DFT results

radium telluride (RaTe) [Fm$\bar{3}$m, cubic], (001)-oriented surface, t$_{film}$ = 10.7 Å; N12-SX (remark: doubtful: it includes the strain energy of another functional's geometry); surface energy: 0.24 J/m2
Ga3Al5P4As4 [R3m], neutral As-on-Ga antisite (next to 1 As and 3 P), 48-atom cell; HSE; calculated widest gap near the Fermi level: 0.739 eV; calculated gap between filled and empty levels: 0.739 eV
Mg2MnNi3 [P63/mmc], (10-10) surface, 12.7 Å film; HISS (remark: doubtful: it includes the strain energy of another functional's geometry); surface energy: 1.01 J/m2
GeSi2 [P2/m]; r²SCAN; calculated widest gap near the Fermi level: 0.731 eV; calculated gap between filled and empty levels: 0.731 eV
HfAu$_{5}$ [C2/m, monoclinic], (100)-oriented surface, t$_{film}$ = 17.6 Å; HSE (remark: doubtful: it includes the strain energy of another functional's geometry); surface energy: 1.11 J/m2
Fe$_{13}$Co$_{2}$Ir [P4/mmm, tetragonal]; PET-OMat-S (machine-learned potential); shear modulus (Hill average): 87.96 GPa; Young's modulus (Hill average): 222.4 GPa; elastic constant C11: 241.2 GPa; elastic constant C12: 115.0 GPa; elastic constant C13: 115.2 GPa; elastic constant C33: 240.5 GPa
Pt$_{5}$Cu$_{7}$ [C2/m, monoclinic], $\mathrm{V_{Pt}}^{0}$ center (site 2 of 3), 36-site supercell; r²SCAN; density of states within about 0.4 eV of the Fermi level: 0.606 states/eV per atom
W$_{4}$Mo$_{3}$ [C2/m, monoclinic], $\mathrm{V_{W}}^{0}$ center (site 2 of 2), 28-site supercell; r²SCAN; mean outward shift of the defect site's first shell of neighbours: -0.017 Å; largest shift of a host atom: 0.032 Å
Hg$_{2}$ZnSTe$_{2}$ [P3m1, trigonal], (11$\bar{2}$0)-oriented surface, t$_{film}$ = 6.5 Å; r²SCAN; ionization energy: 5.49 eV
CuCNS [P6$_{3}$mc, hexagonal], $\mathrm{Hf_{Cu}}$ center, substitution level 1/8; HSE; calculated widest gap near the Fermi level: 1.577 eV; calculated gap between filled and empty levels: 1.108 eV; net spin moment of the cell: 3 μB; vs experiment: undoped CuCNS (P63mc): band gap 3.6 eV
La$_{3}$In$_{2}$Ga$_{2}$ [C2/m, monoclinic]; GGA-PBEsol; density of states within about 0.2 eV of the Fermi level: 0.809 states/eV per atom
VW$_{3}$ [Fm$\bar{3}$m, cubic]; GGA-PBEsol; volume: 15.0 Å³/atom
Ag$_{8}$In$_{3}$ [C2/m, monoclinic]; PET-OMAD-S (machine-learned potential) (remark: without LO-TO splitting); highest zone-center phonon frequency: 153 cm-1
WPtCu [P4/nmm, tetragonal], (100)-oriented surface, t$_{film}$ = 6.9 Å; LDA; density of states within about 0.2 eV of the Fermi level: 0.670 states/eV per atom
TiTa$_{5}$C$_{3}$ [R3, rhombohedral], $\mathrm{Nb_{Ta}}$ center (site 2 of 3), substitution level 1/20; HSE; density of states within about 0.4 eV of the Fermi level: 0.304 states/eV per atom
LaNiN [P4$_{2}$/mmc, tetragonal], $\mathrm{Pd_{Ni}}$ center, Pd doping level: 25%; r²SCAN; density of states within about 0.4 eV of the Fermi level: 0.436 states/eV per atom
TaIr$_{4}$Al$_{5}$ [P4/mmm, tetragonal], $\mathrm{Zr_{Ta}}$ center, substitution level 1/4; HSE12s; density of states within about 0.4 eV of the Fermi level: 0.171 states/eV per atom
NiCuZnAl [P4mm]; vdW-DF-cx; density of states within about 0.2 eV of the Fermi level: 0.337 states/eV per atom; mean Fermi velocity: 8.137 10⁵ m/s
Zn$_{3}$Al$_{4}$Ga [R$\bar{3}$m, rhombohedral]; r²SCAN; density: 4.991 g/cm³; mean distance to the nearest neighbour: 2.748 Å; lattice constant a: 5.717 Å; lattice constant c: 13.18 Å; mean distance from Ga to its 6 nearest neighbours: 2.748 Å; mean distance from Al to its 6 nearest neighbours: 2.748 Å
MoCrC [P3m1, trigonal], (11$\bar{2}$0)-oriented surface, t$_{film}$ = 5.9 Å; PET-OMat-S (machine-learned potential); surface energy: 3.04 J/m2
TiWCo$_{4}$Ru$_{2}$Al$_{4}$ [Pmm2, orthorhombic]; BEEF-vdW (remark: doubtful: it includes the strain energy of another functional's geometry); energy of mixing from TiWRu6Al4 and TiWCo6Al4 in the Pmmm structure: 2.264 meV/atom
L12 TiPt$_{3}$ [Pm$\bar{3}$m, cubic], $\mathrm{Pd_{Ti}}$ center, substitution level 1/8; GGA-PBEsol; substitution energy: 2.62 eV
TiRh$_{2}$Al [I4/mmm, tetragonal], (100)-oriented surface, t$_{film}$ = 6.2 Å; HSE; density of states within about 0.2 eV of the Fermi level: 0.688 states/eV per atom
Co$_{4}$Ni$_{2}$Al$_{9}$ [R3, rhombohedral]; MEAM (force field); shear modulus (Hill average): 65.05 GPa; Young's modulus (Hill average): 165.4 GPa; highest zone-centre vibration of the computed cell: 523.9 cm⁻¹; energy of mixing from Co2Al3 and Ni2Al3 in the P-3m1 structure: 26.10 meV/atom; Poisson's ratio (Hill average): 0.272; longitudinal speed of sound in a polycrystal: 6.587 km/s
Sr$_{2}$Ag [C2/m, monoclinic], (001)-oriented surface, t$_{film}$ = 15.0 Å; GGA-PBEsol; density of states within about 0.2 eV of the Fermi level: 0.830 states/eV per atom
Cu$_{6}$InSn [P$\bar{6}$m2, hexagonal], (11$\bar{2}$0)-oriented surface, t$_{film}$ = 13.6 Å; GGA-PBEsol; surface energy: 1.22 J/m2
In$_{2}$GaAsSb$_{2}$ [P$\bar{4}$m2, tetragonal], $\mathrm{In_{Ga}}^{0}$ center, 24-site supercell; HSE; calculated widest gap near the Fermi level: 0.253 eV; calculated gap between filled and empty levels: 0.253 eV
Bi2Se3 [P-3m1]; HSE06+D3; calculated band gap: 1.11 eV; vs experiment: Bi2Se3 (rhombohedral, R-3m): band gap 0.3 eV (single crystal)
Mn2ZnO6 [P-31m], (10-11) surface, 11.9 Å film; GGA-PBEsol; net magnetic moment: 0.44 μB/atom
In$_{3}$Ga$_{3}$P$_{4}$As$_{2}$ [Pmm2, orthorhombic], $\mathrm{V_{In}}^{0}$ center (next to 4 P), 24-site supercell; GGA-PBEsol (remark: doubtful: the moment doesn't fit the electron count, so bands are partly filled on this k-mesh); net spin moment of the cell: 1.326 μB; largest spin moment on one atom: 0.165 μB
CaLa$_{2}$Si$_{2}$ [P4/mbm, tetragonal]; MS-PBEl; density of states within about 0.4 eV of the Fermi level: 0.463 states/eV per atom
NbWS$_{3}$Se, isolated sheet; r2SCAN+SOC (remark: doubtful); work function: 6.00 eV